Computed values

GaAl4BN6 (Cm) (at 6 GPa) was studied in PET-OMat-S (machine-learned potential), where its volume equals 9.7 Å³/atom.

Within HSE06@PBE, Ge2SiN4 (Pm) is found to have a theoretical band gap of 4.40 eV.

tetragonal rutile stannic oxide (biaxially strained by +1% in the (110) plane) was studied in r2SCAN (remark: without LO-TO splitting), where its highest zone-center phonon frequency equals 747 cm-1. When unstrained SnO2 (P42/mnm) is measured, the highest zone-centre phonon is 781 cm⁻¹ (Raman).

Within PET-OMat-S (machine-learned potential), ordered MnS0.5Se0.5 (R-3m) is found to have a volume of 17.5 Å³/atom.

Fe (elemental iron) (Im-3m) was studied in PBE, where its density of states within about 0.2 eV of the Fermi level equals 0.970 states/eV per atom, its mean Fermi velocity equals 3.888 10⁵ m/s, its spin polarisation near the Fermi level equals 38.49 %, its shear modulus (Hill average) equals 69.33 GPa, its Young's modulus (Hill average) equals 183.5 GPa and its elastic constant C11 equals 248.0 GPa. When it is measured, the shear modulus is 81.6 GPa (293 K), the Young's modulus is 211 GPa (ferrite (bcc), 293 K, dynamic technique) and the C11 is 237 GPa (α, bcc, single crystal, 298 K).

Within LDA, a two-dimensional (2D) nanosheet of TiSnS2Se2 is found to have a formation energy of -0.74 eV/atom.

Within LDA, CoAl4 (I4/m) (uniaxial [001] strain of +1.6%, laterally clamped) is found to have a density of states within about 0.2 eV of the Fermi level of 0.483 states/eV per atom.

Within LDA, Cd3SSe2 (P-3m1) is found to have a lowest optical phonon at the zone centre (negative if imaginary) of 48.33 cm⁻¹.